First-principles data

## HgCdSTe (P3m1, trigonal), (11-20) slab, 8.9 Å slab
HSE results
E_vac − E_CBM: 4.26 eV

## ordered Cd0.5Zn0.5S (P3m1, trigonal), (11-20) slab, 7.9 Å slab
DFT-LDA results
remark: doubtful: it includes the strain energy of another functional's geometry
E_surf: 0.48 J m⁻²

## IrPt, (010) film, about 8 Å thick, with Ni for the outermost Ir
GGA-PBE results
N(E) within ~0.2 eV of EF: 1.428 states/eV per atom
spin polarization P close to the Fermi level: -2.27 %
largest on-site spin moment: 0.294 μ_B

## ZnLiP, film, in (110) orientation,, thickness t ≈ 14 Å
GGA-PBE results
E_vac − E_VBM: 4.12 eV

## NaScSTe (R3m)
MS2 results
hole effective mass (harmonic mean over directions): 0.371 m_0

## AlAgCl4 (C2/m, monoclinic), two-dimensional crystal, 2-layer slab
PBE+D3(BJ) results
E_vac − E_CBM: 3.39 eV

## TiS2 (P-3m1, trigonal), two-dimensional crystal, 5-layer slab
r²SCAN results
N(E) within ~0.2 eV of EF: 0.085 states/eV per atom

## Ga3Se2S, two-dimensional crystal
PBE0@PBE results
E_vac − E_VBM: 6.80 eV

## WO2 (R3m, rhombohedral), two-dimensional crystal, 1L
DFT-LDA results
remark: doubtful: it includes the strain energy of another functional's geometry
enthalpy of formation: -2.26 eV per atom

## GaInO3 (R-3, rhombohedral), (0001) slab, 9.3 Å slab
DFT-LDA results
E_vac − E_CBM: 4.66 eV

## LuYO3 (Cm)
GGA-PBEsol results
enthalpy of formation: -3.57 eV per atom

## ferroelectric LiTaO3 (R3c)
PET-OMat-S (machine-learned potential) results
shear modulus (VRH average): 85.00 GPa
E_VRH: 207.3 GPa
elastic stiffness constant C11: 219.6 GPa
elastic stiffness constant C12: 48.77 GPa
elastic stiffness constant C13: 80.27 GPa
elastic stiffness constant C33: 262.2 GPa
experimental value: shear modulus = 92.02 GPa (trigonal, 298 K, Hill average of single-crystal elastic constants), Young's modulus = 200 GPa (approximate value), C11 = 229.8 GPa (single crystal, 298 K, constant electric field), C12 = 47 GPa (single crystal, 298 K), C13 = 80 GPa (single crystal, 298 K, constant field), C33 = 275 GPa (trigonal, single crystal, constant electric field)

## monoclinic NiNaO2
r²SCAN results
N(E) within ~0.4 eV of EF: 0.102 states/eV per atom
spin polarization P close to the Fermi level: 99.12 %
largest on-site spin moment: 0.833 μ_B
experimental value: ordered moment = 1 μB (monoclinic Jahn-Teller distorted layered structure, powder, for Ni, neutron diffraction)

## Ga2AlNAs2 (I-4m2), (100) surface, 3.7 Å film
MS2 results
E_vac − E_CBM: 4.36 eV

## PbF2 (Immm, orthorhombic), Cu(Pb) defect, +1.6% biaxial strain in the (110) plane, 1/8 doping
GGA-PBEsol results
a: 4.003 Å
lattice parameter b: 4.234 Å
unit-cell edge length c: 5.988 Å
average nearest-neighbor distance at the 8-coordinate dopant site: 2.458 Å
relative variation of the volume per atom: -2.083 %

## MoSnS4 (P-6m2, hexagonal), Hf(Sn) defect, -2% biaxial strain in the (0001) plane, 1/4 doping
vdW-DF-cx results
remark: doubtful: it includes the strain energy of another functional's geometry
substitutional energy: -4.20 eV